{"formula": "C2SiV", "sg": "#186", "xc": "GGA-PBEsol", "elastic modulus C33 [GPa]": 355.7, "elastic modulus C44 [GPa]": 69.79}
{"formula": "BiNa2O6Sb", "sg": "#146", "case": "-1% biaxial strain parallel to (0001)", "xc": "GGA-PBE", "remark": "doubtful", "hole effective mass (harmonic mean over directions) [mₑ]": 6.579}
{"formula": "Al3PSb2", "sg": "#156", "xc": "PET-OMat-S (machine-learned potential)", "elastic modulus C44 [GPa]": 25.46}
{"formula": "HfMo2N6Zr3", "sg": "#164", "case": "+1% biaxial strain parallel to (11-20)", "xc": "LDA", "DOS near EF (about ±0.4 eV) [states/eV per atom]": 0.422}
{"formula": "Al2AsGa4P5", "sg": "#8", "case": "-1% biaxial strain parallel to (001)", "xc": "r²SCAN", "hole effective mass (harmonic mean over directions) [mₑ]": 0.337}
{"formula": "Ge3Ni3PtSi", "sg": "#6", "case": "-2% biaxial strain parallel to (001)", "xc": "GGA-PBEsol", "longest Si–neighbour distance in the first coordination sphere [Å]": 2.425, "strain component in the direction normal to (001) [%]": 2.255}
{"formula": "Al3Ir", "sg": "#187", "xc": "GGA-PBEsol", "mean atomic volume [Å³ per atom]": 15}
{"formula": "rocksalt GeS", "sg": "#225", "xc": "LDA", "mean atomic volume [Å³ per atom]": 18, "experiment": "GeS (Pnma): volume 20.48 Å³/atom (diffraction)"}
{"formula": "Cd2Mg2SSeTe2", "sg": "#25", "case": "+0.5% biaxial strain parallel to (001)", "xc": "GGA-PBE", "hole effective mass (harmonic mean over directions) [mₑ]": 0.315, "E_strained − E_unstrained [meV per atom]": 0.159, "average in-plane normal stress (+ tensile, − compressive) [GPa]": 0.206}
{"formula": "TaMoSe4", "sg": "P-6m2", "case": "+1.6% uniaxial strain along [11-20]", "xc": "GGA-PBEsol", "DOS near EF (about ±0.2 eV) [states/eV per atom]": 0.432}
{"formula": "Al4NPAs2", "sg": "I-4", "xc": "MACE-MPA-0+D3(BJ) (machine-learned potential)", "remark": "without LO-TO splitting", "highest phonon wavenumber at q = 0 (without LO–TO splitting) [cm⁻¹]": 558}
{"formula": "Ga2MnO6Sn", "sg": "#187", "xc": "MS2", "theoretical E_gap [eV]": 0.0}
{"formula": "θ-TaN", "sg": "P-6m2", "case": "+1% biaxial strain in the (0001) plane, other dimensions held", "xc": "GGA-PBEsol", "remark": "without LO-TO splitting", "highest phonon wavenumber at q = 0 (without LO–TO splitting) [cm⁻¹]": 536}
{"formula": "ClCs2F", "sg": "#166", "case": "+2.4% equibiaxial strain in (0001), other strain components zero", "xc": "PBE+D3", "E_strained − E_unstrained [meV per atom]": 3.885, "average in-plane normal stress (+ tensile, − compressive) [GPa]": 0.683}
{"formula": "HfTi2Nb2N5", "sg": "R3m", "case": "-1% uniaxial strain along [11-20]", "xc": "GGA-PBEsol", "mean atomic volume [Å³ per atom]": 10}
{"formula": "γ′-Fe4C", "sg": "Pm-3m", "case": "+1.5% uniaxial strain along [111]", "xc": "SevenNet-l3i5 (machine-learned potential)", "E_strained − E_unstrained [meV per atom]": 1.060, "uniaxial stress (tension positive) [GPa]": 2.158}
{"formula": "PdSi", "sg": "#216", "xc": "PET-OMAD-S (machine-learned potential)", "mean atomic volume [Å³ per atom]": 19, "experiment": "PdSi (Pnma): volume 14.51 Å³/atom (diffraction)"}
{"formula": "InAl3O6", "sg": "Cm", "case": "+0.8% biaxial strain in the (010) plane", "xc": "r²SCAN", "longest O–neighbour distance in the first coordination sphere [Å]": 2.185, "strain component in the direction normal to (010) [%]": -0.435}
{"formula": "F3Ti", "case": "two-dimensional crystal, isotropic in-plane strain of -2%", "xc": "GGA-PBEsol", "theoretical E_gap [eV]": 0.0}
{"formula": "Nb2MoN3", "sg": "P-6m2", "xc": "SevenNet-l3i5 (machine-learned potential)", "formation energy [eV atom⁻¹]": -0.8}
{"formula": "AlIn3N4", "sg": "#215", "case": "lattice fixed to that of Ga3AlN4", "xc": "GGA-PBE", "theoretical smallest direct gap [eV]": 1.452}
{"formula": "Co5Ru", "sg": "#12", "case": "-1% biaxial strain parallel to (100)", "xc": "GGA-PBEsol", "DOS near EF (about ±0.2 eV) [states/eV per atom]": 1.527, "spin polarization near EF [%]": -23.22, "largest on-site spin moment [μB]": 1.570, "E_strained − E_unstrained [meV per atom]": 3.743, "average in-plane normal stress (+ tensile, − compressive) [GPa]": -5.362}
{"formula": "LuF3", "sg": "P-3m1", "case": "+1.2% biaxial strain in the (0001) plane", "xc": "GGA-PBE", "static dielectric constant κ": 13, "experiment": "unstrained LuF3 (Pnma): static permittivity 16.11 (along c, 295 K, polarized infrared reflectance)"}
{"formula": "HgPbTe2", "sg": "#166", "xc": "PET-OMat-S (machine-learned potential)", "mean atomic volume [Å³ per atom]": 32}